First-principles data

the YbZn2As2 (11-20) surface (P-3m1) (thickness t = 4.1 Å) was studied in HSE06 hybrid DFT, where its computed band gap equals 1.84 eV.
the HfTi3As2P2 (11-20) surface (P3m1) (thickness t = 7.1 Å) was studied in HSE06 hybrid DFT, where its computed band gap equals 0.00 eV.
Within HSE06 hybrid DFT, the (010) surface of Ba2GeBi2 (C2/m) (9.2 Å film) is found to have a computed band gap of 0.32 eV.
Within r2SCAN meta-GGA, Pb4SnS5 (C2/m) is found to have a computed band gap of 0.40 eV. In experiments on Pb0.8Sn0.2S (alloy, Pnma), the band gap is 1.22 eV (295 K, diffuse reflectance).